DFT-r2SCAN predicts that SnCs$_2$GeBr$_6$ (P4/mmm, #123) (1/1 superlattice) (remark: doubtful: the gap is so narrow that the bands may be inverted) has a hole effective mass (harmonic mean over directions) of 0.045 m_0.

HSEsol gives a two-dimensional structure of BiSbTe$_3$ (bilayer, one layer rotated by 180°, Te over deeper-lying Te) (remark: doubtful) a VBM depth below vacuum of 5.1 eV.

Experimentally, Al (Fm-3m) has a volume of 16.41 Å³/atom (diffraction). DFT-PBE predicts that aluminium has a mean atomic volume of 16 Å³/atom.

MACE-MPA-0 (machine-learned potential) gives SnP (P-3m1) (remark: doubtful: it relaxed to a cell whose proportions differ from the given one's by over 8%) an E$_f$ of 0.0 eV per atom.

PET-MAD-S 1.6 (machine-learned potential) predicts that Zn$_3$Mg$_3$SSe$_5$ (Cm, #8) (1/1 superlattice) has a bulk elastic modulus of 54 GPa.

DFT-r2SCAN predicts that LuCsSe$_2$ (R$\bar{3}$m, #166) has an E$_f$ of -2.0 eV per atom.

DFT (LDA) predicts that Co2AgZn (C2/m) has an average distance between Ag and its 12 nearest neighbours of 2.605 Å.

PBEsol+D3(BJ) predicts that cubic perovskite BaGeO3 (Pm-3m) (remark: doubtful) has a DOS within ~0.4 eV of E$_F$ of 0.053 states/eV per atom.

DFT-r2SCAN gives Pd$_2$LaSb$_2$ (P4/nmm, #129) (remark: doubtful: it includes the strain energy of another functional's geometry) an E$_f$ of -1.0 eV per atom.

PET-OMAD-S (machine-learned potential) gives PtBaAs (P6$_3$/mmc, #194) an E$_f$ of -0.9 eV per atom.

AM05 gives Nb$_2$TiHfC$_2$N$_2$ (P3m1, #156) (2/2 superlattice) a DOS within ~0.4 eV of E$_F$ of 0.260 states/eV per atom.

DFT (LDA) predicts that InCuI$_4$ (P3m1, #156) (remark: doubtful: it includes the strain energy of another functional's geometry) has an E$_f$ of -0.6 eV per atom.

In experiments on RhGe (Pnma), the volume is 15.01 Å³/atom (diffraction). DFT-r2SCAN gives MnP-type rhodium monogermanide a mean atomic volume of 15 Å³/atom.

WC gives Ga6As4BiSb (P-4m2) (1 + 1 superlattice) (remark: doubtful: it includes the strain energy of another functional's geometry) an E$_f$ of -0.2 eV per atom.

DFT-PBE gives MgZnO2 (Pmc21) a conduction-band effective mass of 0.26 m_0.

DFT-PBE predicts that Sn4TeSSe2 (P4/mmm) (2 + 2 superlattice) (remark: doubtful: differences from other cells or methods may come from unequal k-meshes, smearings or other settings) has a mean atomic volume of 28 Å³/atom.

rev-vdW-DF2 gives a two-dimensional structure of molybdenum(IV) selenide (bilayer, parallel stacking, Se above a hollow site) (remark: doubtful) a bilayer binding energy of 0.358 J m⁻².

DFT-r2SCAN gives Ga3AlSb4 (Amm2) a mean atomic volume of 29 Å³/atom.

r2SCAN+D3(BJ) predicts that Ge$_4$S$_3$Se$_4$Te (P3m1, #156) has a ρ$_{calc}$ of 5.166 g cm⁻³, a mean nearest-neighbor separation of 2.517 Å, a lattice parameter a of 3.531 Å, a length of lattice vector c of 24.71 Å and an average distance between Ge and its 6 nearest neighbours of 2.544 Å.

BLYP+D3 predicts that MgZnSe2 (Pca21) (2 + 2 superlattice) has a conduction-band effective mass of 0.16 m_0.

When AgGaSe2 (I-42d) is measured, the formation enthalpy is -239.4 kJ/mol (298 K, EMF). SevenNet-0 (machine-learned potential) predicts that chalcopyrite silver selenogallate (I$\bar{4}$2d, #122) has an E$_f$ of -0.5 eV per atom.

vdW-DF2 predicts that a two-dimensional structure of GaInSSe (bilayer, 180° twist, S on top of Se) (remark: doubtful) has a VBM depth below vacuum of 5.7 eV.

PBE+D3(BJ) predicts that HfSeTe (C2/m) has a mean atomic volume of 27 Å³/atom.

DFT-PBE gives LuYO3 (P3m1) (remark: doubtful) a calculated energy band gap of 4.3 eV.